First-principles data

Compound, Space group, System, expt., Theory, Calculated VBM–CBM gap [eV]
GaAl2N3, Pm, -, "GaAl2N3 (alloy, P63mc): band gap 4.87 eV (film, optical transmittance and reflectance)", HSE06@PBE, 4.3
baddeleyite-type TaNO, -, "(010) surface, 10.1 Å film", bulk TaNO (P21/c): band gap 2.5 eV (approximate value), HSE06@PBE, 1.7
Pb2SSe, R-3m, -, "PbS0.5Se0.5 (alloy, Fm-3m): band gap 0.33 eV (300 K)", PBE0@PBE, 1.4
Sr2TiSnO6, I4/m, "(100) surface, 8.5 Å film", -, DFT-PBE, 2.4